With r2SCANh, we obtain for H_i^0 in double perovskite La2CoPtO6 (40-atom cell) a theoretical widest gap near the Fermi level of 0.868 eV, a theoretical gap between filled and empty levels of 0.868 eV, a net spin moment of the cell of 11 μB and a largest spin moment on one atom of 2.616 μB.
Calculations on Sb_Te (site 2 of 2) in Pb2SeTe in Imma (12.5% Sb) with SCAN0 yield a theoretical widest gap near the Fermi level of 0.577 eV and a theoretical gap between filled and empty levels of 0.000 eV. In the lab, undoped PbSe0.5Te0.5 (alloy, Fm-3m) shows a band gap of 0.3 eV (300 K, optical gap).
With optB88-vdW, we obtain for RaMg2S3 in Immm a theoretical widest gap near the Fermi level of 2.307 eV and a theoretical gap between filled and empty levels of 2.307 eV.
Calculations on Ba substituting for Cs in CsK2Au3Sb2 in R-3m (1 in 4) with DFT (PBEsol) yield a theoretical widest gap near the Fermi level of 0.595 eV and a theoretical gap between filled and empty levels of 0.000 eV.
With HSE06 hybrid DFT, we obtain for Lu_Sc (site 2 of 2) in LaY3Sc4O12 in Pm (1 in 8) a theoretical widest gap near the Fermi level of 6.093 eV and a theoretical gap between filled and empty levels of 6.093 eV.
With HSE06+D3, we obtain for Y_La in LaH2I in P-3m1 (25% Y) a theoretical widest gap near the Fermi level of 2.468 eV and a theoretical gap between filled and empty levels of 2.468 eV.
Calculations on Ga5Al3TeSe7 in P3m1 with DD-RSH-CAM yield a theoretical widest gap near the Fermi level of 1.429 eV and a theoretical gap between filled and empty levels of 1.429 eV.
With r2SCAN meta-GGA, we obtain for Sb_As in BaPtAs2O8 in C2/m (1 in 6) a theoretical widest gap near the Fermi level of 1.954 eV and a theoretical gap between filled and empty levels of 1.954 eV.
With HSE06 hybrid DFT, we obtain for Cd_Zn in Zn2Ti3O8 in C2/m (1 in 4) a theoretical widest gap near the Fermi level of 4.163 eV and a theoretical gap between filled and empty levels of 4.163 eV.
Calculations on Zn substituting for C in Ag2CO3 in P21/m (1 in 6) with HSE06 hybrid DFT yield a theoretical widest gap near the Fermi level of 1.305 eV and a theoretical gap between filled and empty levels of 0.037 eV. Experimentally, undoped Ag2CO3 (monoclinic, P21/m) has a band gap of 2.5 eV.
With HSE06 hybrid DFT, we obtain for As_i^0 in InGa5P5As in Cm (36-atom cell) a theoretical widest gap near the Fermi level of 0.694 eV and a theoretical gap between filled and empty levels of 0.000 eV.
Calculations on S_O in sodalite-type zinc oxide (1 in 12) with DD-RSH-CAM yield a theoretical widest gap near the Fermi level of 3.661 eV and a theoretical gap between filled and empty levels of 3.661 eV. In the lab, undoped ZnO (phase not stated) shows a band gap of 3.2 eV (near room temperature).